Formula	Symmetry	System	Theory	Remark	Result	measured
Al<sub>4</sub>NiPt<sub>2</sub>Co	Cmmm, no. 65	-	r²SCAN	-	mean atomic volume 12.9 Å³ per atom	-
BeCsBr<sub>3</sub>	Cmc2<sub>1</sub>, no. 36	-	r²SCAN	-	mean atomic volume 33.8 Å³ per atom	-
ordered LiGaS<sub>1.5</sub>Se<sub>0.5</sub>	C2, no. 5	-	PET-OMat-S+D3(BJ) (machine-learned potential)	-	mean atomic volume 20.3 Å³ per atom	-
AgTiF<sub>6</sub>	P-1, no. 2	under biaxial strain of +1.5% in the (001) plane	MACE-MPA-0 (machine-learned potential)	without LO-TO splitting	highest phonon wavenumber at q = 0 (without LO–TO splitting) 603 cm-1	-
Cu<sub>4</sub>PtRuMg<sub>2</sub>	I4/mmm, no. 139	-	PBEsol	-	calculated E<sub>gap</sub> 0.00 eV	-
GaAl<sub>2</sub>Zr<sub>6</sub>C<sub>3</sub>	C2/m, no. 12	under biaxial strain of -1% in the (001) plane	PBEsol	-	N(E) within ~0.4 eV of E<sub>F</sub> 0.427 states/eV per atom; strain energy per atom 3.112 meV/atom; average in-plane stress (σ<sub>xx</sub> + σ<sub>yy</sub>)/2 (tensile > 0) -3.010 GPa	-
SnP3	R-3m	-	PBEsol+D3(BJ)	-	N(E) within ~0.2 eV of E<sub>F</sub> 0.224 states/eV per atom	-
AlLa<sub>2</sub>Ge	C2, no. 5	-	PBEsol	-	N(E) within ~0.4 eV of E<sub>F</sub> 0.890 states/eV per atom; highest zone-center phonon frequency of the computed cell 282.6 cm-1	-
SnPb<sub>2</sub>MgSe<sub>4</sub>	C2/m, no. 12	at p = 1 GPa	HSE06	-	calculated E<sub>gap</sub> 0.67 eV	-
Al<sub>2</sub>Ga<sub>4</sub>HgAgY<sub>2</sub>	C222, no. 21	-	vdW-DF3-opt2	-	mean atomic volume 19.3 Å³ per atom	-
TaAlO<sub>4</sub>	I4<sub>1</sub>md, no. 109	-	LDA	-	mean atomic volume 10.0 Å³ per atom	TaAlO4 (C2/m): volume 11.73 Å³/atom (diffraction)
IrO2	P42/mnm	+2% uniaxial strain along [110]	r²SCAN	-	mean ε<sub>trans</sub> -0.329 %	-